Formula	Symmetry	Functional	Result	observed
α-MnS	Fm-3m, #225	LDA	calculated band-gap energy 0.00 eV	-
antifluorite Na$_2$Te	-	vdW-DF-cx	calculated direct gap E$_g$^dir 2.08 eV	-
vacancy-ordered double perovskite Br$_6$Rb$_2$Te	-	PBE+D3	cell volume per atom 34.8 Å3/atom	-
beta-NbPt$_3$	-	PBE+D3	E$_{form}$ -0.69 eV atom⁻¹	-
B$_3$Cd$_4$GdO$_{10}$	Cm, #8	revPBE	Gd spin magnetic moment m$_s$ 6.79 μ_B	-
A15 IrV$_3$	-	PBE	E$_{form}$ -0.50 eV atom⁻¹	-
rock-salt CaSe	Fm-3m	OFR2	frequency of the q = 0 transverse optical mode 186 cm⁻¹	zone-centre TO phonon 168 cm⁻¹
H$_3$O$_6$RbSe$_2$	P2$_1$2$_1$2$_1$, #19	vdW-DF2	calculated direct gap E$_g$^dir 3.70 eV	optical gap 4.84 eV (single crystal, 293 K, optical absorption edge)
Ni$_2$SnZr	Fm-3m, #225	AM05	speed of sound for longitudinal waves 5.14 km/s; transverse speed of sound 2.45 km/s; θ$_D$ 328 K	Debye temperature 318 K (Heusler)
rock-salt FNa	Fm-3m, #225	revPBE+D3	ε$_∞$ 1.85	electronic permittivity 1.7 (table mostly at 300 K)
OS$_6$Sn$_2$Sr$_2$Zn	P-42$_1$m, #113	r2SCANh	calculated direct gap E$_g$^dir 3.22 eV	band gap 3.52 eV (tetragonal)
karrooite (MgO$_5$Ti$_2$)	-	PET-OMATPES (a learned potential that was trained on r2SCAN), at its own relaxed structure and not DFT's	E$_{form}$ -3.24 eV atom⁻¹	formation enthalpy -2509 kJ/mol, or -3.251 eV/atom (298 K, NIST-JANAF thermochemical tables)